Calculated properties

## monoclinic magnesium zinc oxide (Mg4ZnO5) in C2/m, (31-2) facet
HSE06, as a correction to r2SCAN+rVV10 results
ionization potential from the HSE06 hybrid functional: 5.88 eV
HSE06 electron affinity of the most stable surface: 0.16 eV

## cubic CoAl2 intermetallic in Fd-3m
DFT (r2SCAN) results
volumetric mass density: 4.79 g/cc
energy relative to competing phases: 45 meV atom⁻¹
cohesive energy (E_coh): 4.36 eV per atom
total DOS at the Fermi energy: 0.50 per eV per atom

## zircon-type YAsO4 in I41/amd
a search for hops corrected in HSE06 (with a learned potential, which alone relaxed some or all structures) results
HSE06-calculated migration energy Em of Cu_i along the easiest route: 0.031 eV

## Nb3VS6 in P6322
DFT (r2SCAN) results
K0: 98 GPa

## rhombohedral La3Ir2 intermetallic in R-3, (11-20) facet
DFT (r2SCAN) results
vacuum work function: 2.5 eV

## aluminum nitride (AlN)
r2SCANh results
volume: 10 A^3/atom
experiment: volume = 10.43 Å³/atom (diffraction)

## monoclinic zinc scandium sulfide (ZnSc6S4) in C2/m
DFT (r2SCAN) results
magnetic moment: 0.0 μB per atom

## orthorhombic radium erbium gold selenide (RaErAuSe3) in Cmcm
r2SCAN+rVV10 results
volumetric mass density: 8.51 g/cc
energy relative to competing phases: 11 meV atom⁻¹

## orthorhombic Y4Pt3Ga intermetallic in Pmm2
DFT (r2SCAN) results
magnetic moment: 0.0 μB per atom

## orthorhombic DyCrO3
DFT (r2SCAN) results
shear modulus: 107 GPa
Young's modulus: 274 GPa

## tetragonal Y5Pd2Cd intermetallic in I4/mcm
DFT (r2SCAN) results
enthalpy of formation: -0.6 eV per atom

## cubic silver aluminum sulfide (AgAl5S8) in F-43m
DFT (r2SCAN) results
magnetic moment: 0.0 μB per atom